Computed values

r2SCAN+U gives Sn<sub>2</sub>Sc<sub>4</sub>Fe<sub>4</sub>Cu<sub>8</sub>O<sub>21</sub> in P1 a bulk modulus of 160 GPa.
r2SCAN+rVV10 predicts that Cr2Te2S in Pbcn has a bulk modulus of 79 GPa.
r2SCAN predicts that Ru4B5 in P63/mmc has a bulk modulus of 319 GPa.
r2SCAN+U gives AlFe<sub>3</sub>O<sub>6</sub> in Pna2<sub>1</sub> a bulk modulus of 192 GPa.
r2SCAN+U gives VZrO<sub>3</sub> in R3c a bulk modulus of 174 GPa.
r2SCAN gives BaCs<sub>4</sub>I<sub>6</sub> in R-3c a bulk modulus of 9 GPa.
r2SCAN predicts that hexagonal SnMn<sub>3</sub> in P6<sub>3</sub>/mmc has a bulk modulus of 76 GPa. Experiment gives SnMn3 (P63/mmc) a bulk modulus of 64.5 GPa (hexagonal kagome, antiferromagnetic, single crystal, 300 K, resonant ultrasound spectroscopy).
r2SCAN+rVV10 predicts that ScNaTe<sub>2</sub> in P-3m1 has a bulk modulus of 37 GPa.
r2SCAN predicts that CoAlB<sub>3</sub>O<sub>8</sub>H in Fmm2 has a bulk modulus of 255 GPa.
r2SCAN+U predicts that FeBi<sub>2</sub>O<sub>5</sub> in P42<sub>1</sub>2 has a bulk modulus of 133 GPa.
r2SCAN gives VTaCa<sub>2</sub>O<sub>6</sub> in P2<sub>1</sub>/c a bulk modulus of 181 GPa.
r2SCAN+U gives FeMgSb<sub>4</sub>O<sub>12</sub> in Cmmm a bulk modulus of 192 GPa.